Calculated properties

When Co0.5Ni0.5 (alloy, fcc, Fm-3m) is measured, the saturation moment per atom is 1.173 μB (298 K). When CoNi (alloy, Fm-3m) is measured, the ordered moment is 1.8 μB (for Co, neutron diffuse scattering).
Q: What does DFT (r2SCAN) give for intermetallic CoNi (space group P-6m2)?
A: The maximum atomic magnetic moment μ_max is 1.98 Bohr magnetons, the spontaneous magnetization is 1.41 T, the magnitude of the spin polarization at the Fermi level is 71 % and the energy gain of the FM state over the most stable alternative spin configuration is 110 meV per magnetic atom.

Task: estimate the r2SCAN+U result for tungsten oxide (WO2) (space group Pbcn).
Answer: maximum atomic magnetic moment μ_max 0.89 Bohr magnetons, spontaneous magnetization 0.00 T and energy gain of the FM state over the most stable alternative spin configuration -26 meV per magnetic atom

Task: estimate the r2SCAN+U result for InMoO4 (space group Cmmm) (remark: the magnetic order is undecided).
Answer: maximum atomic magnetic moment μ_max 0.56 Bohr magnetons, spontaneous magnetization 0.16 T and energy gain of the FM state over the most stable alternative spin configuration 0.0 meV per magnetic atom

Q: What does DFT (r2SCAN) give for Mn5Ge2Si (space group Cmcm)?
A: The maximum atomic magnetic moment μ_max is 3.38 Bohr magnetons, the spontaneous magnetization is 1.59 T, the magnitude of the spin polarization at the Fermi level is 20 % and the energy gain of the FM state over the most stable alternative spin configuration is 22 meV per magnetic atom.

Q: What does r2SCAN+rVV10 give for La5Se4S4 (space group I-4) (remark: the magnetic order is undecided)?
A: The maximum atomic magnetic moment μ_max is 0.17 Bohr magnetons, the spontaneous magnetization is 0.03 T, the magnitude of the spin polarization at the Fermi level is 100 % and the energy gain of the FM state over the most stable alternative spin configuration is 1 meV per magnetic atom.

Task: estimate the r2SCAN+U result for magnesium nickel chromium oxide (MgNiCrO4) (space group P4122) (remark: the magnetic order is undecided).
Answer: maximum atomic magnetic moment μ_max 1.79 Bohr magnetons, spontaneous magnetization 0.00 T and energy gain of the FM state over the most stable alternative spin configuration -1 meV per magnetic atom

Q: What does DFT (r2SCAN) give for NaLiLa4Co2O12 (space group R-3)?
A: The maximum atomic magnetic moment μ_max is 1.43 Bohr magnetons, the spontaneous magnetization is 0.20 T and the energy gain of the FM state over the most stable alternative spin configuration is 7 meV per magnetic atom.

Measurements on Co21Ge2B6 (Fm-3m) find a saturation moment per atom of 0.406 μB (Cr23C6 type).
Task: estimate the DFT (r2SCAN) result for Co21Ge2B6 (space group Fm-3m).
Answer: maximum atomic magnetic moment μ_max 2.09 Bohr magnetons, spontaneous magnetization 1.03 T, magnitude of the spin polarization at the Fermi level 48 % and energy gain of the FM state over the most stable alternative spin configuration 26 meV per magnetic atom

Task: estimate the DFT (r2SCAN) result for tungsten iron silicide (W2Fe3Si) (space group P63/mmc).
Answer: maximum atomic magnetic moment μ_max 2.45 Bohr magnetons, spontaneous magnetization 1.13 T, magnitude of the spin polarization at the Fermi level 11 % and energy gain of the FM state over the most stable alternative spin configuration 16 meV per magnetic atom

Q: What does DFT (r2SCAN) give for YCrTeO6 (space group P-31c)?
A: The maximum atomic magnetic moment μ_max is 2.39 Bohr magnetons, the spontaneous magnetization is 0.00 T and the energy gain of the FM state over the most stable alternative spin configuration is -8 meV per magnetic atom.

Q: What does r2SCAN+U give for Ni16Si7PoO32 (space group R3m) (remark: the magnetic order is undecided)?
A: The maximum atomic magnetic moment μ_max is 1.69 Bohr magnetons, the spontaneous magnetization is 0.26 T and the energy gain of the FM state over the most stable alternative spin configuration is -4 meV per magnetic atom.

Q: What does r2SCAN+rVV10 give for MoGa31Sn7Sb16AsTe8 (space group Cm)?
A: The maximum atomic magnetic moment μ_max is 2.25 Bohr magnetons, the spontaneous magnetization is 0.00 T and the energy gain of the FM state over the most stable alternative spin configuration is -4 meV per magnetic atom.